DFT results

We ran PBEsol on KBaMo6S6 (P-6) and found that its DOS within ~0.4 eV of E_F is 0.408 states/eV per atom.

We ran PET-OMat-S (machine-learned potential) on ZrTi₇N₄ (No. 38) (+2.4% strain applied along the [100] axis) and found that its strain energy per atom is 7.126 meV atom⁻¹ and its uniaxial normal stress (compression negative) is 6.972 GPa.

When Ni9ZnP2 (P4/mmm) is calculated with SevenNet-0 (machine-learned potential), the mean atomic volume is 10.8 Å3/atom.

We ran HSEsol on Mn₁₆GaGe (No. 12) and found that its DOS within ~0.4 eV of E_F is 0.548 states/eV per atom.

We ran mBEEF on BeAsP (No. 33) and found that its hole effective mass (harmonic mean over directions) is 0.592 m_0.

When Hf4O4TeS3 (I4mm) (I4mm order with 57% unlike pairs) is calculated with HSE06+D3, the mean atomic volume is 16.6 Å3/atom.

When Ba₆Cu₅O₁₅ (No. 155) is calculated with SevenNet-0 (machine-learned potential), the K_0 is 86 GPa.

When Sr₄Bi₂O (No. 107) is calculated with HSE06, the enthalpy of formation is -1.60 eV per atom.

We ran HISS on β-MnO₂ (No. 136) and found that its net magnetic moment μ is 0.00 μB per atom.

When CrTi₂Te₄ (No. 12) (parallel spin alignment) is calculated with PBEsol, the calculated band gap is 0.00 eV.

When Mg2Hg2S3Se (R3m) is calculated with PBEsol (remark: doubtful: the gap is so narrow that the bands may be inverted), the hole effective mass (harmonic mean over directions) is 0.164 m_0.

We ran HSE06 on TaCo5Zn4 (P4/mmm) (on the lattice of TaPd5Zn4) and found that its net magnetic moment μ is 0.90 μB per atom.

When W2Rh2CoAl5 (P-1) (C2/m order) is calculated with r²SCAN, the lattice parameter a is 4.219 Å, the lattice parameter b is 5.252 Å, the c is 6.860 Å, the mass density is 9.218 g cm⁻³ and the average nearest-neighbor distance ⟨d_NN⟩ is 2.516 Å.

When RuCo₃Al₄ (No. 123) is calculated with r²SCAN, the mass density is 6.775 g cm⁻³, the average nearest-neighbor distance ⟨d_NN⟩ is 2.480 Å, the lattice parameter a is 4.057 Å, the c is 5.745 Å and the mean distance between the cobalt site and the 12 closest atoms is 2.611 Å.

Experimentally, C4H10Cl2N6O4Zn (P21/c) has a volume of 10.23 Å³/atom (diffraction). We ran PBEsol on C₄H₁₀Cl₂N₆O₄Zn (No. 14) and found that its mean atomic volume is 10.5 Å3/atom.

When SrMg₅P₄ (No. 164) is calculated with optB86b-vdW, the CBM effective mass is 0.50 m_0.

When UPtSb (No. 194) is calculated with r²SCAN, the net magnetic moment μ is 0.96 μB per atom.

When Sc₅Sn₄ (No. 12) is calculated with PBEsol, the mean atomic volume is 22.2 Å3/atom.

We ran r²SCAN on Ag₂CdTiSSe₃ (No. 38) and found that its mean atomic volume is 25.8 Å3/atom.

We ran LDA on FeCr₂S₄ (No. 227) and found that its calculated band gap is 0.00 eV.

We ran PET-OMat-S (machine-learned potential) on Mo₃V (No. 63) and found that its G_H is 94.25 GPa, its Young's modulus E in the Hill approximation is 249.4 GPa, its ν (Hill average) is 0.323, its longitudinal wave speed c_L in a polycrystal is 6.238 km/s, its transverse sound velocity v_t of the polycrystalline aggregate is 3.189 km/s and its θ_D from elastic constants is 429.6 K.

We ran HSE06 on CoNiAlSi₂ (No. 13) and found that its DOS within ~0.4 eV of E_F is 0.153 states/eV per atom.

We ran rVV10 on C₄H₉Cl₂F₃O₃PTeSb (No. 14) and found that its CBM effective mass is 1.40 m_0.

Experimentally, unstrained PtAl2 (cF12, Fm-3m) has a = 5.92 Å. Experimentally, unstrained PtAl2 (Fm-3m) has a density of 7.963 g/cm³ (X-ray). When fluorite-type PtAl2 (Fm-3m) (+2% uniaxial strain along [111]) is calculated with r²SCAN, the lattice parameter a is 5.915 Å, the mass density is 7.997 g cm⁻³, the average nearest-neighbor distance ⟨d_NN⟩ is 2.555 Å, the distance from platinum to the closest atom in its first coordination shell is 2.555 Å, the maximum first-shell Pt–neighbour separation r_max is 2.581 Å and the mean transverse strain ε_trans is -0.657 %.

When CsKNa₂Mg₄Bi₄ (No. 107) is calculated with PBE0, the calculated band gap is 1.22 eV.

When C₂₆H₁₆Te₂ (No. 14) is calculated with vdW-DF2 (remark: doubtful), the CBM effective mass is 1.81 m_0.

We ran PET-OMAD-S (machine-learned potential) on In₄GaP₂As₃ (No. 8) (remark: without LO-TO splitting) and found that its highest optical phonon frequency at Γ is 333 cm-1.

As measured, unstrained Mg3N2 (Ia-3) has a band gap of 2.8 eV. We ran HSE06 on Mg3N2 (P-3m1) (+3% biaxial strain in the (11-20) plane) and found that its calculated smallest valence-to-conduction band gap at the same k-point is 2.547 eV, its hole effective mass (harmonic mean over directions) is 0.442 m_0, its strain energy per atom is 13.06 meV atom⁻¹ and its average in-plane stress (tensile positive) is 5.927 GPa.

We ran rev-vdW-DF2 on SiCl₄ (No. 15) (remark: doubtful: two programs disagree under rev-vdW-DF2) and found that its calculated band gap is 5.33 eV.

We ran r²SCAN on KCuPS4 (I-4) (remark: doubtful: it includes the strain energy of another functional's geometry) and found that its enthalpy of formation is -0.56 eV per atom.

When BaCa₂Zn₂CdSn (No. 160) is calculated with PET-OMAD-S (machine-learned potential), the enthalpy of formation is -0.33 eV per atom.

We ran r²SCAN on Pb₂CaB₆O₁₂ (No. 148) and found that its enthalpy of formation is -2.50 eV per atom.